Simulation summary

Formula & Symmetry & Case & Method & Remark & Result & measured \\
\hline
α-GeSe & Pnma & no spin & r2SCAN+rVV10 & - & V/N 24 Å^3/atom & GeSe (Pnma): volume = 22.91 Å³/atom (diffraction) \\
O$_6$SnW$_2$ & P4$_2$/mnm, tetragonal & - & r2SCAN+U & - & density ρ 9.06 g/cc; E$_{hull}$ (compound itself excluded from the hull) 8 meV/atom & - \\
Zr3Te4Se2 & C2/m & - & r2SCAN+D4 & - & luminous transmittance in daylight (10 nm film) 50 %; photon-energy span of the hyperbolic band 0.00 eV; chroma C* 20; CIE 1976 lightness (L*) 68; red–green coordinate a* 4; CIELAB b* 19 & - \\
Ru$_7$Ta & P$\bar{6}$m2, hexagonal & - & r²SCAN & - & E$_{form}$ -0.1 eV/atom & - \\
ordered Ge$_{0.75}$Si$_{0.25}$S$_2$ & P$\bar{4}$m2, tetragonal & - & r2SCAN+rVV10 & - & compression modulus 35 GPa & - \\
CoFe$_2$Ir & Fm$\bar{3}$m, cubic & (110)-oriented surface & r²SCAN & - & work function Φ 5.0 eV & - \\
Ga$_2$Hf$_5$In$_2$O$_{16}$ & C2/m, monoclinic & (40$\bar{1}$)-oriented surface & r²SCAN & - & E$_{surf}$ 1.0 J/m2 & - \\
N$_3$WY & Pna2$_1$, orthorhombic & (100)-oriented surface & r²SCAN & - & VBM depth below vacuum 5.5 eV & - \\
Ga$_2$O$_5$Zn$_2$ & Cm, monoclinic & - & r²SCAN & - & net magnetization 0.0 μB per atom & - \\
α-SnTe & - & temperature: 300, bands: hse06, carriers: holes, doping: 19 & strained cells' levels (r2SCAN, without spin-orbit coupling) & - & valence-band deformation potential 4.5 eV & - \\
CuKO$_2$ & Pmmm, orthorhombic & (010)-oriented surface & r2SCAN+U & - & E$_{surf}$ 0.3 J/m2 & - \\
Cl$_6$RbV & C2/c, monoclinic & - & HSE & - & calculated bandgap 1.9 eV & - \\
Al$_2$Ge$_7$Se & I$\bar{4}$m2, tetragonal & - & r2SCAN+rVV10 & - & compression modulus 69 GPa & - \\
S$_2$TeY$_2$ & P$\bar{3}$m1, trigonal & carriers: holes & full matrix elements in PBEsol, on HSE06's bands & - & hole mobility μ$_h$ (full matrix elements) 56 cm2/V·s & - \\
AcBr$_2$F & R3m, rhombohedral & - & HSE & - & calculated smallest direct band-gap energy E$_g$,dir 5.60 eV & - \\
In$_5$Ti$_2$ & P4/mbm, tetragonal & - & r²SCAN & - & compression modulus 80 GPa & - \\
AlGdOSi & R$\bar{3}$m, rhombohedral & - & r²SCAN & - & calculated bandgap 0.1 eV & - \\
arsenolite (As4O6) & Fd-3m & - & HSE & - & calculated smallest direct band-gap energy E$_g$,dir 5.47 eV & band gap = 4.0 eV (senarmontite type) \\
HoS$_2$ & P$\bar{1}$, triclinic & temperature: 300 & Boltzmann equation in r2SCAN & - & directionally averaged lattice thermal conductivity κ$_L$ at 300 K from the r2SCAN phonon BTE 3.52 W m-1 K-1; κ$_{lat}$ along the lowest-conductivity axis (T = 300 K, r²SCAN) 2.38 W m-1 K-1; lattice thermal conductivity anisotropy κ$_{max}$/κ$_{min}$ at 300 K (r2SCAN) 1.8; r2SCAN average phonon linewidth-to-frequency ratio at 300 K 2.4 %; off-diagonal share of the lattice thermal conductivity at 300 K from r2SCAN Boltzmann transport 2.78 % & - \\
B$_3$NaSe$_5$ & Pna2$_1$, orthorhombic & gap: HSE06, wavelength: 589, thickness: 500 & r2SCAN with independent particles and HSE06's gap, at long wavelengths & - & static refractive index in the independent-particle approximation 2.27; independent-particle birefringence Δn in the long-wavelength limit 0.197 & - \\
C$_2$Ta$_2$VW$_2$ & I4/mmm, tetragonal & - & GGA-PBEsol & - & net magnetization 0.0 μB per atom & - \\
Cu$_6$In$_7$N$_8$ & P$\bar{4}$m2, tetragonal & - & a learned potential, on a structure that the potential relaxed and DFT didn't & - & mean atomic volume of the structure optimised with a machine-learned potential and not with DFT 14.00 Å^3/atom; MLFF formation energy E$_{form}$ of the MLFF-optimised structure without DFT re-optimisation 0.140 eV/atom; MLP-predicted formation energy with respect to competing phases for a structure relaxed by the MLP only, without DFT 195 meV/atom & - \\
Al$_4$Ti & I4/m, tetragonal & - & r²SCAN & - & E$_{form}$ -0.2 eV/atom & - \\
CHf$_2$In$_8$ & R$\bar{3}$m, rhombohedral & - & r²SCAN & - & E$_{form}$ -0.3 eV/atom & - \\
Lu$_2$O$_3$ & R$\bar{3}$c, rhombohedral & temperature: 300, mass of: O, mass: 4.0 & Boltzmann equation in r2SCAN, with O's mass set to 4 & - & directionally averaged κ$_L$ at 300 K from the r2SCAN phonon BTE with one element's mass altered 26.94 W m-1 K-1; lattice thermal conductivity along the most conductive direction at 300 K (BTE, r2SCAN, atomic mass of one element changed) 28.14 W m-1 K-1; lattice thermal conductivity along the least conductive direction at 300 K (BTE, r2SCAN, one element's atomic mass modified) 24.53 W m-1 K-1; r2SCAN-BTE phonon thermal conductivity anisotropy factor (highest/lowest direction) at 300 K after changing the atomic mass of one element 1.15; direction-averaged κ$_L$ at 300 K without isotope scattering (r2SCAN phonon BTE, modified atomic mass for one element) 26.95 W m-1 K-1; r²SCAN BTE mode-averaged phonon linewidth normalized by frequency at 300 K with mass substitution on one element 1.00 % & - \\
3R-CuInO$_2$ & - & - & r²SCAN & - & calculated smallest direct band-gap energy E$_g$,dir 1.18 eV & - \\
In2Sn2Sb3 & R-3m & - & the RPA on the rivals' mixture (on r2SCAN's orbitals) & - & RPA energy with respect to decomposition products 67 meV/atom & - \\
LiCu2AlS4 & I-4 & - & r²SCAN & - & density ρ 3.23 g/cc; E$_{hull}$ (compound itself excluded from the hull) 107 meV/atom; atomization energy per atom 3.87 eV/atom; DOS at the Fermi level 0.72 per eV per atom & - \\
ScIrS3 & R-3 & - & r²SCAN & - & modulus of rigidity (G) 56 GPa; elastic modulus 145 GPa & - \\
O$_6$WY$_2$ & P2/c, monoclinic & - & r2SCAN, at 300 K with vibrations & - & r2SCAN volume at 300 K including vibrational effects 12.56 Å^3/atom & O6WY2 (P212121): volume = 13.01 Å³/atom (diffraction) \\
Au$_3$Mg$_2$MnSb$_3$ & Imm2, orthorhombic & temperature: 300 & Boltzmann equation in PET-OMat, on a structure that the potential relaxed and DFT didn't & without scattering by electrons or spins; metallic, and in good metals electrons carry most of the heat; the lattice part leaves out scattering by electrons, so may be too high & bb component of the lattice thermal conductivity tensor at 300 K (BTE with MLIP force constants) 1.93 W m-1 K-1; lattice thermal conductivity κ$_L$ in the c direction at 300 K from the phonon BTE with a machine learning interatomic potential 2.28 W m-1 K-1 & - \\
AlMoO$_4$ & C2/m, monoclinic & temperature: 300, mass of: Mo, mass: 183.8 & Boltzmann equation in r2SCAN, with Mo's mass set to 183.8 & - & directionally averaged κ$_L$ at 300 K from the r2SCAN phonon BTE with one element's mass altered 25.30 W m-1 K-1; lattice thermal conductivity along the most conductive direction at 300 K (BTE, r2SCAN, atomic mass of one element changed) 35.02 W m-1 K-1; lattice thermal conductivity along the least conductive direction at 300 K (BTE, r2SCAN, one element's atomic mass modified) 14.53 W m-1 K-1; r2SCAN-BTE phonon thermal conductivity anisotropy factor (highest/lowest direction) at 300 K after changing the atomic mass of one element 2.41; direction-averaged κ$_L$ at 300 K without isotope scattering (r2SCAN phonon BTE, modified atomic mass for one element) 26.84 W m-1 K-1; r²SCAN BTE mode-averaged phonon linewidth normalized by frequency at 300 K with mass substitution on one element 1.05 % & - \\